Simulation summary

Compound  Space group  System  experimental value  Theory  Magnetization M [μB/atom]
spinel cobalt rhodite  -  at 2 GPa  -  RPBE+U  0.43
CoFe  R-3m  -  Fe0.5Co0.5 (Pm-3m): saturation moment per atom = 2.42 μB (magnetization)  r2SCAN+rVV10  2.30